When As2W [C2/m] is calculated with r2SCAN, the unit-cell edge length a is 9.080 Å, the cell parameter along the b axis is 3.351 Å, the c-axis lattice parameter is 7.716 Å, the calculated density is 10.84 g cm⁻³, the average nearest-neighbor distance ⟨d_NN⟩ is 2.544 Å and the cell angle beta (conventional cell) is 119.4 °. Experimentally, it has a = 9.079, b = 3.318, c = 7.692 Å (on the paper's own axes).